Computed values

As measured, NiFe (P4/mmm) has a volume of 11.49 Å³/atom (diffraction). At the SevenNet-l3i5 (machine-learned potential) level, NiFe [P-6m2] shows a volume of 11 Å³/atom.
According to Stillinger-Weber (force field), Cd2STe [P3m1] has a volume of 29 Å³/atom.
According to PET-OMat-S (machine-learned potential), orthorhombic SrGaSi [Pmma, #51] ((1+1) SL) has a volume of 24 Å³/atom.
According to DFT (LDA), PtAu [P-6m2] has a volume of 16 Å³/atom.